Computed values

## ordered ZnS0.5Se0.5 (R-3m, no. 166)
MACE-MPA-0 (machine-learned potential) results
lowest zone-centre optic mode frequency (negative when imaginary): -68.80 1/cm

## GaAlB2N4 (Cm), -3% biaxial strain in the (100) plane
rVV10 results
calculated minimum direct band gap: 4.064 eV

## KO3Cl phase II (R3m, no. 160)
MACE-MPA-0 (machine-learned potential) results
remark: doubtful: it relaxed to a cell whose proportions differ from the given one's by over 8%
formation energy per atom: -0.93 eV/atom
observed: KO3Cl (monoclinic, P21/m): formation enthalpy = -0.8109 eV/atom (298 K)

## VInSr2O6 (Fm-3m, no. 225)
PBEsol results
formation energy per atom: -2.53 eV/atom

## ZrSi3O8 (R3m, no. 160)
SevenNet-0 (machine-learned potential) results
formation energy per atom: -2.86 eV/atom

## rock-salt TaC (Fm-3m, no. 225)
PBE results
density of states N(E) averaged over approximately EF ± 0.2 eV: 0.321 states/eV per atom
avg. Fermi velocity vF: 9.455 10⁵ m/s
Voigt–Reuss–Hill shear modulus: 221.7 GPa
modulus of elasticity (Hill average): 543.5 GPa
elastic stiffness coefficient c11: 729.5 GPa
elastic stiffness coefficient c12: 131.0 GPa
observed: shear modulus = 221 GPa, Young's modulus = 550 GPa, C11 = 550 GPa (B1, single crystal, neutron data), C12 = 150 GPa (B1, single crystal, neutron data)

## wurtzite ZnS, -3% uniaxial strain along [1-100]
PBE results
cell volume per atom: 19.9 Å³ per atom
observed: unstrained ZnS (P63mc): volume = 19.81 Å³/atom (diffraction)

## HfSnO4 (Cmmm, no. 65)
GW (G₀W₀@PBE) results
calculated minimum direct band gap: 4.027 eV

## ordered ScHf2.5Zr0.5N (Amm2, no. 38), -1.5% biaxial strain in the (100) plane
PET-OMat-S (machine-learned potential) results
strain-induced change in total energy: 5.781 meV per atom
half-trace of the in-plane stress tensor (compression negative): -3.425 GPa

## NiFeP (Pm, no. 6), +2% biaxial strain in the (010) plane, other dimensions held
PBEsol results
highest spin moment of any atom: 2.196 μ_B

## Ta2O5 (Cmmm, no. 65), -3% uniaxial strain along [100]
r2SCAN results
remark: doubtful
conduction-band effective mass: 0.60 m_e

## SnGeS2, sheet, +1.5% uniaxial strain in its plane, at right angles to a shortest lattice vector
rev-vdW-DF2 results
VBM depth below vacuum: 5.05 eV

## Ti3La2Na2O10 (I4/mmm, no. 139), +4.5% biaxial strain in the (001) plane
PBEsol results
conduction-band effective mass: 0.65 m_e

## HfTiZr2O8 (P-42m), -1.5% uniaxial strain along [001]
PBE results
strain-induced change in total energy: 2.520 meV per atom
uniaxial normal stress (compression negative): -4.663 GPa

## Cr2YRbO6 (P4/mmm, no. 123), -3.6% uniaxial strain along [100]
MACE-MPA-0 (machine-learned potential) results
cell volume per atom: 11.5 Å³ per atom

## ordered AlSe0.5S0.5 (Pmn21, no. 31), at 2 GPa
HSE06@PBE results
calculated VBM–CBM gap: 2.52 eV

## GeSiO4 (I-4m2)
mBJ results
conduction-band effective mass: 0.44 m_e

## RhMn3N (Pm-3m, no. 221)
PBEsol results
remark: doubtful
density: 9.174 g cm⁻³
average distance from each atom to its closest neighbor: 2.008 Å
a: 3.708 Å
mean Rh-site bond distance (CN = 12): 2.622 Å

## ScTe2Bi3Se (R3m, no. 160)
PBE+D3(BJ) results
a: 3.901 Å
lattice constant c: 46.28 Å
density: 8.218 g cm⁻³
average distance from each atom to its closest neighbor: 2.971 Å

## Ti3NbO8 (P2/m, no. 10), +1.5% shear strain between [010] and [001]
PBE results
average distance from each atom to its closest neighbor: 1.978 Å
distance from oxygen to the closest atom in its first coordination shell: 1.942 Å
first-shell O bond distance (max.): 2.047 Å

## CaAgGe (P-62m)
LAK results
remark: doubtful: it includes the strain energy of another functional's geometry
formation energy per atom: -0.32 eV/atom

## CuCoO4 (Amm2, no. 38)
rev-vdW-DF2 results
formation energy per atom: -0.58 eV/atom

## RuMo (P-6m2, no. 187), -2.4% biaxial strain in the (0001) plane
MACE-MPA-0 (machine-learned potential) results
strain-induced change in total energy: 24.22 meV per atom
half-trace of the in-plane stress tensor (compression negative): -11.68 GPa

## CoIr (R-3m, no. 166)
TPSS results
density of states N(E) averaged over approximately EF ± 0.2 eV: 1.314 states/eV per atom
avg. Fermi velocity vF: 4.164 10⁵ m/s
spin polarization P close to the Fermi level: -9.41 %
highest spin moment of any atom: 1.369 μ_B

## MoAlN2 (P-3m1, no. 164), at 3 GPa
PBEsol results
change in cell volume: -0.941 %

## ordered InP0.5As0.5 (R3m, no. 160), -1.2% biaxial strain in the (0001) plane
r2SCAN+rVV10 results
remark: doubtful: it includes the strain energy of another functional's geometry
strain-induced change in total energy: -4.492 meV per atom

## AlSc5N6 (C2/m, no. 12)
PBE results
distance from scandium to the closest atom in its first coordination shell: 2.202 Å
first-shell Sc bond distance (max.): 2.303 Å

## ordered HgS0.2Te0.8 (R3m, no. 160)
LDA results
density: 8.077 g cm⁻³
average distance from each atom to its closest neighbor: 2.713 Å
a: 4.480 Å
lattice constant c: 54.84 Å
mean Hg-site bond distance (CN = 4): 2.746 Å

## Cs2GeF6 (Fm-3m, no. 225)
PBE+D3 results
incompressibility: 16 GPa

## Au5HI4 (I4/mmm, no. 139)
LDA results
formation energy per atom: -0.06 eV/atom

## ordered Hf0.5Ti0.5VN2 (P2/m, no. 10), +3% biaxial strain in the (001) plane
PBEsol results
density of states N(E) averaged over approximately EF ± 0.2 eV: 0.562 states/eV per atom
strain-induced change in total energy: 26.53 meV per atom
half-trace of the in-plane stress tensor (compression negative): 14.77 GPa

## HfSi (Cmmm, no. 65), on the lattice of TiSi
PBEsol results
density of states N(E) averaged over approximately EF ± 0.2 eV: 0.314 states/eV per atom